LDA run on Co2ZrGe2 (I4/mmm) finished: formation energy = -0.55 eV/atom
HSE run on RbNiH (Cmcm) (remark: doubtful: the cells may be in different spin or electronic states, so their differences needn't come from the stated change) finished: lowest optical phonon at the zone centre (negative if imaginary) = 28.81 cm⁻¹
GGA-PBEsol run on Al2Se3 (Imm2) finished: bulk modulus = 31 GPa
GGA-PBEsol run on MgCu2SiS2Te2 (C2) finished: formation energy = -0.46 eV/atom
SevenNet-0 (machine-learned potential) run on hexagonal delafossite ScCuO2, under uniaxial strain of -3% in the [1-100] direction finished: energy relative to the unstrained cell = 5.230 meV/atom, uniaxial stress, positive in tension = -4.306 GPa
r²SCAN run on AlN (Fm-3m), (001)-plane biaxial strain: +1.2% finished: computed band gap = 5.23 eV; vs measured: unstrained AlN (wurtzite, P63mc): band gap 5.9 eV (300 K)
HISS+SOC run on LaAg3Si2 (Cmmm) finished: density of states within about 0.2 eV of the Fermi level = 0.281 states/eV per atom
MS-PBEl run on chalcopyrite AgInSe2 (I-42d) finished: volume = 28.5 Å³/atom; vs measured: volume 27.27 Å³/atom (diffraction)
LDA run on IrCoNi2Si2 (P4mm) finished: volume = 11.4 Å³/atom
r2SCAN+D3(BJ) run on GaS (R-3m) finished: volume = 21.5 Å³/atom; vs measured: GaS (P63/mmc): volume 21.57 Å³/atom (diffraction)
HSE run on In2S3 (C2/c) finished: computed band gap = 1.43 eV; vs measured: In2S3 (I41/amd): band gap 2.12 eV (powder, optical characterisation)
GGA-PBEsol run on LaInS2 (P63/mmc) finished: volume = 27.7 Å³/atom
GGA-PBEsol run on Mn2GaSi (P4/mmm), lattice parameters set to Mn2AlSi values (remark: without LO-TO splitting) finished: highest zone-center phonon frequency = 331 cm-1
r²SCAN run on ordered MgGe2TeS0.5Se1.5 (Cm) (remark: doubtful: the cell and its end members may not have kept one structure) finished: energy of mixing from Mg2Ge4S3Se3 and Mg2Ge4Te3Se3 in the Cm structure = -12.86 meV/atom
LDA run on MoC (Cmcm), under 4 GPa finished: density of states within about 0.2 eV of the Fermi level = 0.468 states/eV per atom, mean Fermi velocity = 6.033 10⁵ m/s
r²SCAN run on HfRhNiCu (Pmmm), (001)-plane biaxial strain: -0.8% (remark: without LO-TO splitting) finished: highest zone-center phonon frequency = 241 cm-1